First-principles data

crystal	space group	experimental value	theory	result
Ta$_{6}$C$_{3}$N	R3	-	r²SCAN	shear modulus 141 GPa; Young's modulus 365 GPa
Cu$_{2}$MgP$_{2}$S$_{6}$	R3	-	r²SCAN	density 3.02 g/cm³; energy above competing phases 3 meV/atom; cohesive energy 3.68 eV/atom
MgPd$_{3}$	I4/mmm	-	r²SCAN	shear modulus 47 GPa; Young's modulus 126 GPa
KLaSiSe$_{4}$	P2$_{1}$	-	HSE06	calculated least direct gap 3.14 eV; calculated band gap with spin-orbit coupling 2.94 eV
Ag2CdSiTe4	I-42m	-	HSE06	formation energy -0.28 eV per atom
C16 Zr2Ni	I4/mcm	Zr2Ni (I4/mcm): Young's modulus 76.82 GPa (polycrystal, film, nanoindentation)	r2SCAN+rVV10	shear modulus 19 GPa; Young's modulus 53 GPa
Ag$_{16}$RhSn$_{7}$Se$_{16}$S$_{8}$	Pm	-	r2SCAN+rVV10	formation energy -0.24 eV per atom
Hg$_{2}$CdTe$_{2}$S	Cc	-	r2SCAN+rVV10	bulk modulus 48 GPa